First-principles data

DFT (PBEsol) gives Au5Sn (C2/m) an average volume per atom of 17.9 Å³/atom. In experiments on Au5Sn (R32), the volume is 17.88 Å³/atom (diffraction).
DFT (r2SCAN) predicts that Li2LuBiTe4 (P2/m, No. 10) has an average volume per atom of 29.0 Å³/atom.
DFT (PBEsol) predicts that In5Al2As7 (R3m, No. 160) has a lowest ω_opt(Γ) (< 0 if imaginary) of 26.00 cm^-1, an average lattice thermal conductivity at 300 K of 14.39 W m-1 K-1, a κL (⊥ c, 300 K) of 15.93 W m-1 K-1, a c-axis component of the lattice thermal conductivity tensor at 300 K of 11.30 W m-1 K-1 and a lattice thermal conductivity (κxx + κyy + κzz)/3 at 300 K with one isotope per element of 14.40 W m-1 K-1.
DFT (PBEsol) predicts that Ta2CrIr (P4/mmm, No. 123) (at a pressure of 8 GPa) has an electronic DOS in a window of about ±0.2 eV centered on the Fermi energy of 0.645 states/eV per atom and an average vF of 4.012 10⁵ m/s.